Task: estimate the RPBE result for cubic perovskite lead metastannate (on the lattice of CaSnO3).
Answer: effective mass of electrons 0.22 m0

Task: estimate the DFT (PBE) result for Pb2HfTiO6 in No. 123 (remark: doubtful: the differences between the cells may be largely numerical noise or rounding).
Answer: effective mass of electrons 0.78 m0

Task: estimate the DFT (PBE) result for ZnLu2S4 in No. 227.
Answer: effective mass of electrons 0.22 m0

Task: estimate the GLLB-SC result for a sheet of Mo2S3Se.
Answer: effective mass of electrons 0.50 m0

Task: estimate the GFN1-xTB (tight binding) result for β-silicon nitride (+1.6% uniaxial strain along [0001], other dimensions held).
Answer: effective mass of electrons 1.33 m0
In experiments on Si3N4 (amorphous), the electron mass is 0.5 m_e (film, approximate value).

Task: estimate the DFT (PBE) result for AgLiNb2O6 in No. 146 (remark: doubtful).
Answer: effective mass of electrons 1.69 m0

Q: What does DFT (PBEsol) give for CaPbTi2O6 in No. 99 (+2.4% uniaxial strain along [110], other dimensions held) (remark: doubtful)?
A: The effective mass of electrons is 0.72 m0.

Task: estimate the DFT (PBEsol) result for AlGa3O6 in No. 146 (+1.5% biaxial strain in the (0001) plane).
Answer: effective mass of electrons 0.24 m0

Q: What does optB88-vdW give for Ga2AlPAs2 in No. 119?
A: The effective mass of electrons is 0.06 m0.

Q: What does DFT (PBEsol) give for Cu2GaVSe4 in No. 82 (remark: doubtful: the gap is so narrow that the bands may be inverted)?
A: The effective mass of electrons is 1.38 m0.

Q: What does r2SCAN meta-GGA give for HfTi3O8 in No. 3 (+1% biaxial strain in the (001) plane) (remark: doubtful)?
A: The effective mass of electrons is 3.45 m0.

Q: What does DFT (PBE) give for CaMgAsI in No. 25?
A: The effective mass of electrons is 0.21 m0.

Q: What does rVV10 give for BiSeBr in Pnma (on the lattice of BiSBr)?
A: The effective mass of electrons is 0.28 m0.

Q: What does LDA+U give for SnSiO4 in No. 173?
A: The effective mass of electrons is 0.86 m0.

Q: What does DFT (PBEsol) give for CdZnSi2O6 in No. 146 (+2% uniaxial strain along [1-100])?
A: The effective mass of electrons is 0.31 m0.

Q: What does DFT-LDA give for BSbO4 in No. 141?
A: The effective mass of electrons is 0.26 m0.

Q: What does DFT (PBEsol) give for Ga3AlAs4 in Pmm2?
A: The effective mass of electrons is 0.05 m0.

Task: estimate the r2SCAN+rVV10 result for Ca2BiTaO6 in Pmm2.
Answer: effective mass of electrons 2.15 m0

Task: estimate the DFT (PBEsol) result for glaserite K3NaS2O8 (at 7.5 GPa).
Answer: effective mass of electrons 0.52 m0

Q: What does PBE+U give for K3AgCr2O8 in No. 164 (remark: doubtful)?
A: The effective mass of electrons is 4.07 m0.

Task: estimate the PBE+D3 result for CuAu-ordered InGaP2 in No. 115 (on the lattice of InAlP2).
Answer: effective mass of electrons 0.07 m0
Measurements on InGaP2 (alloy, F-43m) find an electron mass of 0.092 m_e (film, optically detected cyclotron resonance).

Q: What does AM05 give for Sc2InAlN4 in No. 8 (at 10 GPa)?
A: The effective mass of electrons is 0.53 m0.

Q: What does DFT-LDA give for Ba2LaSbO6 in No. 148?
A: The effective mass of electrons is 0.65 m0.

Task: estimate the PBE+D3(BJ) result for InGaSe2 in P63mc.
Answer: effective mass of electrons 0.08 m0

Q: What does DFT-LDA give for AlSiGeTaO8 in I-4m2 (+1% biaxial strain in the (001) plane)?
A: The effective mass of electrons is 0.95 m0.

Q: What does DFT (PBE) give for Ti3N2O3 in No. 8 (+0.5% biaxial strain in the (010) plane)?
A: The effective mass of electrons is 0.88 m0.

Task: estimate the r2SCAN meta-GGA result for tetragonal SrSnO3 in I4/mcm (-1.5% biaxial strain in the (100) plane).
Answer: effective mass of electrons 0.30 m0

Q: What does BLYP give for Zn2InAl3O8 in No. 166?
A: The effective mass of electrons is 0.32 m0.

Task: estimate the GFN1-xTB (tight binding) result for 19H-silicon carbide (+2.25% biaxial strain in the (11-20) plane).
Answer: effective mass of electrons 0.64 m0
When unstrained SiC (α, wurtzite, P63mc) is measured, the electron mass is 0.6 m_e.

Q: What does DFT (PBE) give for SrGa2As2 in No. 14 (-3% biaxial strain in the (001) plane)?
A: The effective mass of electrons is 0.29 m0.

Q: What does DFT (PBE) give for MgScS2I in No. 119?
A: The effective mass of electrons is 0.97 m0.

Task: estimate the DFT-LDA result for a sheet of germanium selenide (remark: doubtful).
Answer: effective mass of electrons 0.12 m0